First-principles data

DFT (PBEsol) gives BaSrTlInI6 (R3) a transverse speed of sound in a polycrystal of 0.776 km/s and an elastic Debye temperature of 72.46 K.
r2SCAN meta-GGA gives the point defect In(Ti) (site 2 of 3) in Li2Ti6O13 (C2/m) (1 in 12) a substitution energy of 7.21 eV.
MACE-MPA-0 (machine-learned potential) predicts that Ba2Nb2O7 (C2/m) has a bulk modulus of 48 GPa.
r2SCAN meta-GGA predicts that the point defect V(O)× (site 3 of 4) in LiFeW2O8 (C2/c) (48-atom cell, from the pure elements) (remark: not the ground state) has a formation energy of 3.94 eV.
SevenNet-l3i5 (machine-learned potential) predicts that the point defect Bi(Se) in W2SSeTe2 (P3m1) (1 in 4) (remark: doubtful: it includes the strain energy of another functional's geometry) has a substitution energy of 1.89 eV.
r2SCAN meta-GGA predicts that triclinic CuWO4 (remark: not the ground state) has a volume of 11.1 Å³ per atom. As measured, it has a volume of 11.02 Å³/atom (diffraction).
PET-OMat-S (machine-learned potential) predicts that the point defect Y(Pd)× in Y2PdAuAl4 (Amm2) (32-atom cell, from the pure elements) has a formation energy of 3.82 eV.
r2SCAN meta-GGA predicts that the point defect Se(Ge) in Cu2GeS3 (Imm2) (1 in 5) (remark: doubtful: the average over energy may be far from the value at the Fermi level itself, and can even change the other way) has a density of states within about 0.4 eV of the Fermi level of 0.205 states/eV per atom.
r2SCAN meta-GGA predicts that the point defect Ga(Co) in CoB2O4 (C2/c) (25% Ga) (remark: not the ground state) has a net spin moment of the cell of 8 μB and a largest spin moment on one atom of 2.424 μB.
DFT (PBEsol) predicts that the point defect Pt(Ti) in Ti3Sn (Pm-3m) (1 in 24) has a density of states within about 0.4 eV of the Fermi level of 1.421 states/eV per atom.
DFT (PBEsol) gives MnFe3Co (Imm2) (remark: doubtful) a bulk modulus of 234 GPa.
HSE06 hybrid DFT predicts that Nb2VGe6 (C222) has a volume of 15.4 Å³ per atom.
MEAM (force field) predicts that Co2FeNi (Pmm2) has an energy of mixing from CoNi and CoFe in the P-6m2 structure of -14.71 meV/atom.
r2SCAN meta-GGA predicts that the (110) face of Ti3GaC (C2/m) (11.8 Å film) has a density of states within about 0.2 eV of the Fermi level of 0.708 states/eV per atom.
r2SCAN meta-GGA predicts that the (001) surface of Fe3Si4 (C2/m) (4.4 Å film) has a computed band gap of 0.00 eV.
SevenNet-0 (machine-learned potential) gives the point defect Ag(Cu)× in AgCuGa (P-6m2) (36-atom cell, from the pure elements) a formation energy of 0.03 eV.
r2SCAN meta-GGA predicts that the (010) face of KAsF6 (C2/m) (7.7 Å film) has a computed band gap of 6.79 eV.
optPBE-vdW predicts that the (100) face of Mg2Ir2Al (Immm) (3.9 Å film) has a work function of 4.49 eV.
HSE06 hybrid DFT predicts that the (110) face of Mg3Sc4Ru (P4/mmm) (9.1 Å film) has a density of states within about 0.2 eV of the Fermi level of 0.686 states/eV per atom.
TM predicts that Ni substituting for Ta (site 2 of 2) in 6R-TaS2 (R3m) (1 in 8) (remark: doubtful: it includes the strain energy of another functional's geometry) has a substitution energy of 3.27 eV.
MACE-MPA-0+D3(BJ) (machine-learned potential) gives Ca2LaInSe2S2 (P2/m) a formation energy of -1.75 eV per atom.
DFT-LDA gives Fe2Zr3Si4 (C2/m) a density of states within about 0.2 eV of the Fermi level of 0.526 states/eV per atom.
DFT (PBEsol) predicts that the point defect Sn(Al) (8-fold site) in Y3ScAl4 (P4/mmm) (1 in 16) has a substitution energy of -0.37 eV.
HSE06 hybrid DFT gives AlGaTe5 (Cmc2_1) (remark: doubtful: it includes the strain energy of another functional's geometry) an energy of mixing from Ga2Te5 and Al2Te5 in the Cmc21 structure of 0.320 meV/atom.
PBEsol+D3 gives the (010) face of SrCaAuZn (Amm2) (8.6 Å film) a work function of 3.01 eV.
PBEsol+D3(BJ) predicts that Se substituting for I in Ba2AgO6I (R-3) (1 in 4) (remark: doubtful: it includes the strain energy of another functional's geometry) has a substitution energy of 0.49 eV.
v2-sregTM predicts that a (110) slab of Zr2Al3 (about 9 Å thick ({210} on the underlying cubic axes), with Sn for the outermost Al) has a density of states within about 0.2 eV of the Fermi level of 0.747 states/eV per atom.
SG4 gives the (001) face of WRh2 (I4_1/amd) (11.5 Å film) a density of states within about 0.2 eV of the Fermi level of 0.891 states/eV per atom.
r2SCAN meta-GGA gives CdInGaO4 (Cm) a lattice constant a of 10.86 Å, a lattice constant b of 6.161 Å and a lattice constant c of 6.396 Å.
r2SCAN+rVV10 predicts that SrZrAs2O8 (C2/m) has a formation energy of -2.41 eV per atom.
HISS gives a (010) slab of Ca2AlSi (about 11 Å thick (on the ordered crystal's own axes), with Li for the outermost Ca) a density of states within about 0.2 eV of the Fermi level of 0.358 states/eV per atom.
r2SCAN meta-GGA gives the (110) face of CoPtNi2 (P4mm) (5.5 Å film) a density of states within about 0.2 eV of the Fermi level of 1.043 states/eV per atom, a spin polarisation near the Fermi level of -71.23 % and a largest spin moment on one atom of 2.173 μB.